DFT results

[DFT (r2SCAN)] tetragonal Ti₁₅CrAl₁₆ (space group P4/mmm): net magnetic moment μ = 0.02 Bohr magnetons per atom
[r2SCAN+rVV10] Cu2Mo2Te5 (space group P21/c): ρ_calc = 7.72 g/cc, formation energy ΔE_cp relative to the most competing phases = 34 meV atom⁻¹, cohesive energy (E_coh) = 3.83 eV per atom, density of states at the Fermi energy = 0.41 per eV per atom
[DFT (r2SCAN)] tetragonal ScHfSi (space group P4/nbm): ρ_calc = 7.19 g/cc, formation energy ΔE_cp relative to the most competing phases = 65 meV atom⁻¹, cohesive energy (E_coh) = 5.71 eV per atom, density of states at the Fermi energy = 0.50 per eV per atom
[PBEsol+DMFT at 600 K with a fixed double counting] monoclinic CoNiPd₂ (space group P2/m): magnetic-ion contribution to the states at the poorer edge of the DMFT gap (0 if there is no gap or a wide band sets it) = 0.00 %, mean persistent Co moment (DMFT) = 1.58 μ_B
[r2SCAN+U] monoclinic AgNi₃Fe₂O₄(BO₃)₂(101) surface (space group P2₁/c): IP = 6.15 eV
[DFT (r2SCAN)] CsZnBi (space group Cmcm): atomic volume = 45.5 Å³/atom
[DFT (r2SCAN)] monoclinic Sc₂WCoOs₄B₂ (space group P2/m): incompressibility = 263 GPa
[DFT (r2SCAN)] orthorhombic Na₃MoN₃ (space group Cmc2₁): incompressibility = 54 GPa
[DFT (r2SCAN)] KSbF6 (space group Fm-3m): net magnetic moment μ = 0.00 Bohr magnetons per atom
[hybrid DFT (HSE06)] tetragonal Ra₆Bi₂O₁₁ (space group I4̄): calculated E_g^dir = 2.29 eV
[DFT (r2SCAN)] Mo3C2 (space group Fddd), (013) surface: work function Φ = 4.27 eV
[DFT (r2SCAN)] monoclinic YHfGe₂N₅ (space group P2₁/m): atomic volume = 13.1 Å³/atom
[hybrid DFT (HSE06)] triclinic K₂Na₆Bi₂O₄Te₃ (space group P1̄): calculated energy band gap = 1.78 eV
[r2SCAN+rVV10] orthorhombic silica (SiO₂) (space group Cmc2₁), (001) slab (remark: may be polar): surface formation energy = 1.50 J/m2 [experiment: SiO2 (amorphous, fused silica): mean surface energy 0.3 J/m² (approximate, solid-vapour)]
[r2SCAN+DMFT at 600 K with a fixed double counting, paramagnetic] rhombohedral BaVO₃ (space group R3̄m), double counting: fixed, bands: r2scan, kelvin: 600: gap in the paramagnetic DMFT spectral function = 0.0 eV, largest PM-state long-lived site magnetic moment along one axis calculated with DMFT = 0.62 μ_B, largest instantaneous local magnetic moment along one axis from DMFT = 1.65 μ_B
[DFT (r2SCAN)] monoclinic TiAg₅Hg (space group P2/m): formation energy per atom = -0.03 eV per atom
[DFT (r2SCAN)] orthorhombic PtIr₂O₆ (space group Pmn2₁) (remark: the magnetic order is undecided): net magnetic moment μ = 0.03 Bohr magnetons per atom
[PET-OMat, harmonic, on a structure that the potential relaxed and DFT didn't] monoclinic Al₂TiTe₅ (space group C2/m): frequency of the softest zone-centre optic mode with a machine-learning interatomic potential (negative when imaginary) = 18 cm^-1, highest zone-centre mode wavenumber from an ML force field neglecting LO/TO splitting = 361 cm^-1, lowest cell-doubling zone-boundary phonon frequency (MLIP, imaginary modes shown as negative) = 6 cm^-1, MLIP minimum phonon frequency ω_min (negative if imaginary, otherwise 0) = 0 cm^-1, maximum phonon frequency (machine-learning potential) = 363 cm^-1, MLIP-predicted mean phonon wavenumber = 144 cm^-1
[DFT (r2SCAN)] triclinic Zn₂Ru₂O₅ (space group P1̄): atomic volume = 11.2 Å³/atom
[hybrid DFT (HSE06)] NdRu2O5 (space group Pnma): atomic volume = 12.2 Å³/atom
[r2SCAN+rVV10] triclinic Fe₄SnSe₃S₂ (space group P1): atomic volume = 21.9 Å³/atom
[DFT (r2SCAN)] tetragonal TiCu₃Si₃ (space group P4/nmm): ρ_calc = 5.65 g/cc, formation energy ΔE_cp relative to the most competing phases = 75 meV atom⁻¹, cohesive energy (E_coh) = 4.54 eV per atom, density of states at the Fermi energy = 0.27 per eV per atom
[DFT (r2SCAN)] tetragonal FePaO₄ (space group I4₁/amd): atomic volume = 13.5 Å³/atom
[r2SCAN+rVV10] monoclinic HfWO₅ (space group P2₁/c): atomic volume = 12.1 Å³/atom
[DFT (r2SCAN)] monoclinic Ti₄RuGe (space group Pm): net magnetic moment μ = 0.00 Bohr magnetons per atom
[DFT (r2SCAN)] zircon-type ZrSiO₄: ρ_calc = 4.63 g/cc, formation energy ΔE_cp relative to the most competing phases = -40 meV atom⁻¹, cohesive energy (E_coh) = 7.04 eV per atom [experiment: density 4.7 g/cm³ (zircon, mineral)]
[DFT (r2SCAN)] tetragonal Nb₉O₂₁(AsO₄) (space group I4̄), gap: HSE06, wavelength: 589, thickness: 500: calculated Kane energy at the minimum direct band gap = 0.00 eV
[DFT (r2SCAN)] NaNi4O8 (space group C2/m) (remark: the magnetic order is undecided): maximum local magnetic moment = 0.82 μ_B, magnetization = 0.08 T, energetic preference for ferromagnetism over the lowest-lying alternative ordering = 0.0 meV per magnetic atom
[DFT (r2SCAN)] SrAg2SnO4 (space group P-1): formation energy per atom = -1.56 eV per atom
[r2SCAN+rVV10] trigonal SbSiTe₄ (space group P3̄): calculated E_g^dir = 0.37 eV
[r2SCAN+rVV10] CsCuPo3Se (space group P212121): calculated energy band gap = 0.57 eV
[r2SCAN+U] brownmillerite Sr₂Co₂O₅ (space group Pnma): atomic volume = 13.3 Å³/atom [experiment: Sr2Co2O5 (Ima2): volume 13.36 Å³/atom (diffraction)]